GGA-PBE predicts that ordered AlAs$_{0.5}$Sb$_{0.5}$ (P$\bar{4}$m2, no. 115) (+2% equibiaxial strain in (001), other strain components zero) (remark: without LO-TO splitting) has a highest optical phonon frequency at Γ of 335 cm⁻¹.
r²SCAN predicts that HfNbB$_{2}$ (R$\bar{3}$m, no. 166) (cell parameters taken from HfNbC$_{2}$) (remark: without LO-TO splitting) has a highest optical phonon frequency at Γ of 687 cm⁻¹.
GGA-PBEsol gives NbMo$_{2}$Pt (P4$_{2}$/mmc, no. 131) (remark: without LO-TO splitting) a highest optical phonon frequency at Γ of 319 cm⁻¹.
When unstrained SnO2 (rutile, P42/mnm) is measured, the highest zone-centre phonon is 782 cm⁻¹ (single crystal, B2g). rigid-ion Morse (force field) gives cassiterite (tin dioxide) ((001) biaxial strain, ε = -2%) (remark: without LO-TO splitting) a highest optical phonon frequency at Γ of 905 cm⁻¹.
GGA-PBEsol gives TiNbWAl$_{5}$ (P4/mmm, no. 123) (remark: without LO-TO splitting) a highest optical phonon frequency at Γ of 340 cm⁻¹.
PET-OMat-S (machine-learned potential) predicts that AlTiC2 (R-3m) (remark: without LO-TO splitting) has a highest optical phonon frequency at Γ of 689 cm⁻¹.
GGA-PBEsol predicts that CsCl-type LiAg (Pm$\bar{3}$m, no. 221) (remark: without LO-TO splitting) has a highest optical phonon frequency at Γ of 342 cm⁻¹.
PET-OMat-S (machine-learned potential) predicts that LaMgBN (P4/nmm, no. 129) (remark: without LO-TO splitting) has a highest optical phonon frequency at Γ of 1083 cm⁻¹.
GGA-PBE predicts that Li$_{3}$Cu (Pm$\bar{3}$m, no. 221) (remark: without LO-TO splitting) has a highest optical phonon frequency at Γ of 415 cm⁻¹.
GGA-PBEsol gives CaCd$_{2}$P$_{2}$ (P$\bar{3}$m1, no. 164) ((0001) biaxial strain, ε = +1.2%) (remark: without LO-TO splitting) a highest optical phonon frequency at Γ of 251 cm⁻¹.
As measured, BP (zinc blende, F-43m) at ambient pressure has a highest zone-centre phonon of 794 cm⁻¹ (300 K, Raman scattering). LDA predicts that wurtzite boron phosphide (P6$_{3}$mc, no. 186) (pressurized to 1.5 GPa) (remark: without LO-TO splitting) has a highest optical phonon frequency at Γ of 825 cm⁻¹.
PET-MAD-S 1.6 (machine-learned potential) predicts that Li$_{2}$SiN$_{2}$ (I4/mmm, no. 139) (remark: without LO-TO splitting) has a highest optical phonon frequency at Γ of 1312 cm⁻¹.